DFT results

KTlTe2 in I-4 was studied in PBEsol, where its cell volume per atom equals 33 A^3/atom.
In experiments on RbBF4 (Pnma), the volume is 15.61 Å³/atom (diffraction). RbBF4 in Pnma was studied in r2SCAN, where its cell volume per atom equals 15 A^3/atom.
PtICl in Pc was studied in r2SCAN+D4, where its cell volume per atom equals 27 A^3/atom.
KCaMnO4 in Cmcm was studied in r2SCAN+U, where its cell volume per atom equals 15 A^3/atom.